Crystal	Symmetry	Case	observed	Theory	Remark	Result
α-manganese telluride	P6₃/mmc	-	ordered moment 4.35 μB (single crystal, for Mn, single-crystal neutron diffraction at 90 K)	PBEsol	-	avg. Fermi velocity vF 3.306 10⁵ m/s; maximum atom-resolved spin moment 3.751 μ_B
trigonal aluminum gallium antimonide (AlGa₂Sb₃)	P3m1	-	-	r²SCAN	-	atomic volume 29.1 Å3/atom
Mg3Zn2O5	R-3m	+3% uniaxial strain along [0001], other dimensions held	-	MACE-MPA-0+D3(BJ) (machine-learned potential)	-	ΔE vs. the undeformed cell 8.285 meV per atom; applied uniaxial stress (σ > 0 for tension) 9.118 GPa
hexagonal Li₆PAs	P6̄m2	+4.5% biaxial strain in the (10-10) plane	-	AM05	-	harmonic average of the effective mass of holes over crystal directions 0.443 m₀; ΔE vs. the undeformed cell 16.56 meV per atom; average in-plane normal stress (+ tensile, − compressive) 3.463 GPa
Sn3Si3C2	P3m1	-	-	PET-OMAD-S (machine-learned potential)	without LO-TO splitting	highest optical phonon frequency at Γ 640 cm-1
orthorhombic iron nickel aluminum antimonide (Fe₃Ni₃AlSb)	Amm2	+0.75% biaxial strain in the (001) plane	-	PBEsol	-	atomic volume 12.1 Å3/atom
Ga4TeSe2S	P3m1	-	-	SevenNet-l3i5+D3(BJ) (machine-learned potential)	-	atomic volume 25.5 Å3/atom
PtPdNi2	P4mm	-	-	EAM (force field)	-	atomic volume 12.8 Å3/atom